Computed values

With r²SCAN, we obtain for Mo3Se2S4 (Amm2, no. 38) a net magnetic moment μ of 0.00 Bohr magnetons per atom. With GGA-PBEsol, we obtain for MgCu2-type ZrFe2 a lowest principal resistivity ρ_min at 300 K (phonon scattering only) of 25.84 μΩ-cm, a mean spin polarisation of the phonon-limited current of 38 %, a magnitude of the mean phonon-limited current spin polarization of 38 % and a maximum spin polarization of the phonon-limited current over all directions of 38 %. With r²SCAN, we obtain for Pb2Si5N8 (Pmn2_1, no. 31) a mh* along the heaviest direction of 3.63 m_0, a separation ΔE between the top valence band and the next lower band at the hole band edge of 0.23 eV, a closest approach in energy of the next band to the lowest conduction band in the vicinity of the CBM of 0.07 eV, a closest approach in energy of the top valence band to the next lower band around the VBM of 0.00 eV, a splitting between the spin-up and spin-down conduction band minima of 0.00 eV and an energy separation between the VBM and the opposite-spin valence band edge of 0.00 eV. With r²SCAN, we obtain for CuTh3PO5 (P3m1, no. 156) an atomic volume of 15.9 Å³ per atom. With r²SCAN, we obtain for half-Heusler LiMgP (F-43m) a high-frequency dielectric constant ε∞ of 6.18, a frequency of the lowest-lying optical mode of 308 cm⁻¹, a highest zone-centre vibrational frequency including the LO shift of 416 cm⁻¹ and a ν(Li) for oscillation in unison with its own images of 338 cm⁻¹. With r²SCAN+rVV10, we obtain for the rubidium palladium arsenide RbPd2As2 (Pnma, no. 62) a net magnetic moment μ of 0.00 Bohr magnetons per atom. With r²SCAN, we obtain for the lead thorium selenide PbThSe (I4/mmm, no. 139) a net magnetic moment μ of 0.00 Bohr magnetons per atom. With DD-r²SCANH with spin-orbit coupling, we obtain for BaSeO4 (I4_1/a, no. 88) a calculated energy gap of 8.03 eV. With r²SCAN, of the electrons alone, at long wavelengths, we obtain for the sodium copper fluoride NaCuF4 (I4/mcm, no. 140) an index of refraction of 1.599 and a birefringence δ of 0.072. Measurements on Cu2ZnGeS4 (Pmn21) find a density of 4.37 g/cm³ (orthorhombic wurtz-stannite, observed). Calculations on wurtzite-stannite Cu2ZnGeS4 (Pmn21) with r²SCAN+rVV10 yield a density of 4.46 g/cm³, an energy relative to the most stable decomposition products of 6 meV per atom and a cohesive energy (E_coh) of 3.85 eV atom⁻¹. As measured, Ta2VO6 (P42/mnm) has a volume of 11.05 Å³/atom (diffraction). Calculations on trirutile Ta2VO6 with r²SCAN yield an atomic volume of 11.5 Å³ per atom. Calculations on the scandium magnesium tin carbide Sc2Mg5Sn2C (R-3m, no. 166) (wavelength: 532, thickness: 10) with GGA-PBEsol yield a chroma C* of 5, a solar absorptance of a flat surface of 22 %, a luminous transmittance in daylight (10 nm film) of 20 %, a hyperbolic window width ΔE of 0.38 eV and a difference in reflectivity between polarization directions at a wavelength of 532 nm of 1 points. With r²SCAN, we obtain for CaSn(AsO4)2 (C2/m) an enthalpy of formation of -1.88 eV atom⁻¹. With r²SCAN, we obtain for intermetallic ZrGa2 (Cmmm, no. 65) a r2SCAN square-wire resistivity ρ (w = 8 nm, T = 300 K) of 30.0 μΩ-cm. With r²SCAN, we obtain for intermetallic PdCu3Be2 (P4/mmm, no. 123) a r2SCAN square-wire resistivity ρ (w = 8 nm, T = 300 K) of 15.4 μΩ-cm. With anisotropic Eliashberg theory in r²SCAN, we obtain for the zirconium ruthenium bismuth selenide Zr6RuBiSe (P-6, no. 174) a superconducting transition temperature from anisotropic Eliashberg theory with the r2SCAN functional of 2.5 K.